Within r2SCAN meta-GGA, a (0001)-oriented Hf4Pb2C3 surface (P-6m2) (remark: on the second side of (0001), next to Pb) is found to have a r2SCAN E_act for surface dissociation of H2 (gas-phase initial state) of 1.63 eV, an adsorption energy ΔE_ads of H2 dissociated into neighboring fragments, calculated with r2SCAN of 1.16 eV and an energy of the H2 dissociation transition state with the r2SCAN functional of 1.63 eV.
Sc2Zr2Tl4C3 (P-3m1) was studied in r2SCAN meta-GGA, where its formation energy equals -0.58 eV/atom.
Within r²SCAN+rVV10, Be8BPO6N4 (P21) is found to have a formation energy of -2.30 eV/atom.
Ti4V8C7 (R3m) (no spin) was studied in r2SCAN meta-GGA, where its formation energy equals -0.65 eV/atom.
K2ZnSe2 (Ibam) was studied in r2SCAN meta-GGA, where its formation energy equals -1.23 eV/atom.
Within DD-r²SCANH with spin-orbit coupling, ThCd3P2Se2 (R3m) is found to have an excess of the smallest direct bandgap over the fundamental bandgap at the DD-r2SCANH level of 0.00 eV.
Within r²SCAN, averaged at 300 K, over all directions, ZnBeS2 (Pna2_1) is found to have a mean hole effective mass m_h* of 1.06 m0.
Within r2SCAN meta-GGA, Zr3In2N2 (P-3m1) is found to have a crystallographic density D_x of 7.36 g cm⁻³, a cohesive energy per atom of 5.71 eV/atom and an electronic DOS g(E_F) of 0.494 per eV per atom.
Within r²SCAN+U, Ca5Mn4FeO10 (C2/m) is found to have a net spin moment of 0.00 μB/atom.
Within r²SCAN+rVV10, Ag2Hg2TiF18 (P-3) is found to have a formation energy of -1.66 eV/atom.
Within r2SCAN meta-GGA, a neutral Se-site vacancy in Sr2MgCdAs2Se (R3m) (Se-rich) is found to have an E_f of 5.11 eV.
BaNiO3 (R-3m) was studied in r2SCAN meta-GGA, where its cell volume per atom equals 12.9 Å³ per atom. Experimentally, BaNiO3 (P63mc) has a volume of 13.20 Å³/atom (diffraction).
MgZn5BeAl10GeO24 (Cm) was studied in r2SCAN meta-GGA, where its bulk modulus equals 208 GPa.
Cu3Fe2IrO6 (C2/m) was studied in r2SCAN meta-GGA, where its bulk modulus equals 161 GPa.
B7C2N7 (Cm) was studied in the study of doping limits (r²SCAN+rVV10, against HSE06's band edges), where its VBM-referenced Fermi energy at the hole-doping limit equals -0.87 eV and its CBM energy minus n-type Fermi-level pinning energy equals -0.04 eV.
Within r2SCAN meta-GGA, LuThMn18Co20 (I4/m) is found to have a largest site-resolved magnetic moment of 3.26 μB, a magnetisation μ_0M of 1.89 T, an absolute spin polarisation at the Fermi level of 96 % and a magnetic energy difference ΔE = E_other − E_FM (lowest-energy other order) of 43 meV per magnetic atom.